Simulation summary

Sc15Mo3N16F2 in P-1, close pair
functional: r2SCAN+SOC
remark: doubtful: it includes the strain energy of another functional's geometry
binding energy Eb of the defect pair (negative for attraction): 0.661 eV

monoclinic Ti3AlC in C2/m, Au(Al), substitution level 1/7
functional: BEEF-vdW
DOS within ~0.4 eV of EF: 0.691 states/eV per atom

orthorhombic HfTiSi4(1 1 0) in F222, film thickness 6.3 Å
functional: PBEsol
work function: 4.08 eV

tetragonal Rb2Hg2SnI4(1 0 1) in I4/mmm, film thickness 18.8 Å
functional: MACE-MPA-0 (machine-learned potential)
surface energy per unit area: 0.06 J/m²

Fe3Pt in Pm-3n
functional: r2SCAN+rVV10
DOS within ~0.4 eV of EF: 0.499 states/eV per atom
near-EF spin polarization: -46.62 %
highest spin moment of any atom: 3.075 μ_B
expt.: Fe3Pt (Pm-3m): ordered moment = 2.7 μB (for Fe)

rhombohedral Zn7S5SeTe in R3m, V(Zn) (q = 0) (site 1 of 7), simulation box of 42 atoms
functional: optPBE-vdW
computed largest energy gap near the Fermi level: 0.951 eV
computed occupied-unoccupied gap: 0.000 eV

ZnAlAsSe in R3m, (11-20) surface, 6.0 Å film
functional: TASK
electron affinity: 3.92 eV

Rb2NaCrCl6 in Fm-3m, Zn substituting for Cr, 1 in 4
functional: PET-OMat-S+D3(BJ) (machine-learned potential)
remark: doubtful
substitution energy: 1.28 eV

monoclinic NbV2Ga2 in C2/m, Vac(Nb) (q = 0), simulation box of 30 atoms
functional: HSE06
DOS within ~0.4 eV of EF: 0.448 states/eV per atom

Ge3Bi12Si2Te19 in P31m, middle pair
functional: B1WC
remark: doubtful
computed largest energy gap near the Fermi level: 0.228 eV

Fe3Si in Fm-3m, Pt substituting for Si, 1 in 8
functional: r2SCAN
unit-cell edge length a: 5.667 Å
mean distance between the dopant and its 8 nearest neighbours: 2.515 Å
change in average atomic volume: 2.475 %

Ag8Sn in I4/mmm, (001) surface, 6.1 Å film
functional: LDA
work function: 4.61 eV

tetragonal Si4CGe3 in P-4m2
functional: r2SCAN
average volume per atom: 18.1 Å^3/atom

monoclinic RhPtPd4(0 0 1) in C2/m, film thickness 12.6 Å
functional: HSE12
work function: 4.84 eV

monoclinic CdZn7SeTe7 in Pm, H(i) (q = 0), 32-atom simulation cell, with respect to the elemental phases
functional: PBEsol+D3(BJ)
remark: doubtful: it includes the strain energy of another functional's geometry
E_form: 1.73 eV

alpha-Sr2VO4 in I4/mmm
functional: vdW-DF
net spin moment: 0.12 μ_B/atom